Simulation summary

PBEsol predicts that GeO₂ (C2/c) has a mean atomic volume of 15.6 Å^3/atom. In experiments on GeO2 (P42/mnm), the volume is 9.26 Å³/atom (diffraction).
PBEsol predicts that KSrHfBiO₆ (P4/nmm) has a mean atomic volume of 14.2 Å^3/atom.
PBE gives TiTaNbCo₉ (Amm2) (-2% uniaxial deformation along [100]) (remark: doubtful: the cells may be in different spin or electronic states, so their differences needn't come from the stated change) a mean atomic volume of 11.7 Å^3/atom.
rSCAN predicts that Pb₂SSe (C2/m) has a mean atomic volume of 27.8 Å^3/atom.
MACE-MPA-0 (machine-learned potential) predicts that CoNi₃Si₈ (Pm-3m) (biaxial ε_∥ = -1.5%, (001) plane) has a mean atomic volume of 13.1 Å^3/atom.
PBEsol predicts that PbSi2 (P3m1) has a mean atomic volume of 25.8 Å^3/atom.
rigid-ion Morse (force field) predicts that SnGe2SiO8 (Pmmm) (-0.75% biaxial strain in the (001) plane) has a mean atomic volume of 9.7 Å^3/atom.
rSCAN predicts that zinc blende AlP has a mean atomic volume of 20.5 Å^3/atom.
PET-OMat-S (machine-learned potential) predicts that NbSi₄C₅ (P3m1) has a mean atomic volume of 11.3 Å^3/atom.
LDA gives In₂PAs (P-4m2) (+1% uniaxial deformation along [001]) a mean atomic volume of 26.3 Å^3/atom.
PBE predicts that Zr₅SiN₈ (F-43m) has a mean atomic volume of 12.8 Å^3/atom.
BLYP predicts that HfVSiGe (Pmm2) has a mean atomic volume of 17.3 Å^3/atom.